Calculated properties

ZrTa3Si4 (#25), at a pressure of 12 GPa | rVV10 | density of states within about 0.2 eV of the Fermi energy: 0.405 states/eV per atom
zirconium nitride chloride (ZrNCl), sheet, in-plane strain: +2.4%, biaxial | PBEsol (remark: without LO-TO splitting) | highest-frequency Γ mode without LO–TO splitting: 601 1/cm
rock-salt BaO (Fm-3m) | GW (G₀W₀@PBE) | computed minimum direct band gap: 3.393 eV; vs experiment: smallest direct gap 3.98 eV (NaCl type, single crystal, 2 K, direct gap at X point)
Ti3TaNb4Ru8 (#99), at a pressure of 16 GPa | r2SCAN | mean atomic volume: 14.4 A^3/atom
titanium mononitride (TiN) | r2SCAN | density of states within about 0.2 eV of the Fermi energy: 0.414 states/eV per atom | Fermi velocity averaged over the Fermi surface: 7.199 10⁵ m/s
tin(IV) selenide (SnSe2) (#136) | revPBE | computed electronic band gap: 0.00 eV; vs experiment: SnSe2 (CdI2 type (C6), P-3m1): band gap 1.0 eV (indirect)
WTaS4, sheet | PBE | density of states within about 0.2 eV of the Fermi energy: 0.408 states/eV per atom
Ba2ZrSnO6 (#225) | HSE06 | computed electronic band gap: 5.34 eV; vs experiment: BaZr0.5Sn0.5O3 (alloy, Pm-3m): band gap 4.2 eV (UV-vis diffuse reflectance at room temperature)
CuPt-ordered In2PAs (R3m), -1% biaxial strain in the (0001) plane | PET-OMat-S (machine-learned potential) | mean atomic volume: 27.6 A^3/atom
orthorhombic barium plumbate, uniaxial strain ∥ [100]: -0.5% | PBEsol | computed electronic band gap: 0.27 eV
Fe2PtNi (#47) | PET-OMat-S (machine-learned potential) (remark: without LO-TO splitting) | highest-frequency Γ mode without LO–TO splitting: 273 1/cm
Zr5TaC4 (#156), at a pressure of 4.5 GPa | PBEsol | density of states within about 0.2 eV of the Fermi energy: 0.518 states/eV per atom
K2HF (#123) | r2SCAN | lowest q = 0 optical phonon frequency ν_opt (minus sign if imaginary): 91.53 1/cm | mean electronic dielectric constant ε∞: 2.243 | long-wavelength index of refraction (isotropic average): 1.498 | optical birefringence (extraordinary minus ordinary): -0.008
W2MoS6, sheet, in-plane strain: +1%, biaxial | HSE06 | computed minimum direct band gap: 2.320 eV
NaLiCr2F8 (#71), +1.6% biaxial strain parallel to (100) | PBEsol (remark: doubtful) | harmonic mean of the directional hole effective masses: 6.228 m_e
In2AlSb3 (#156), uniaxial strain ∥ [11-20]: -1% | PBE | E_strained − E_unstrained: 0.465 meV atom⁻¹ | uniaxial tensile stress (negative in compression): -0.508 GPa